DFT results

formula	symmetry	system	method	cell volume per atom [Å^3/atom]	experiment
triiron silicide	Fm-3m	-	OFR2	11	volume = 11.24 Å³/atom (diffraction)
Li5Mn3Ti2O10	P-1	-	r²SCAN+U	10	-
Na2MgCl4	Pbam	-	r²SCAN+rVV10	22	-
calcium pernitride	I4/mmm	-	r2SCAN meta-GGA	13	-
Sr3Ta2O7	I4/mmm	-	DFT (PBEsol)	14	-
YHfN2	R-3m	-	r2SCAN meta-GGA	13	-
FeCoB2	Pmn21	-	r2SCAN meta-GGA	8	-
CaSc2O	P63/mmc	ISPIN = 1	r2SCAN meta-GGA	20	-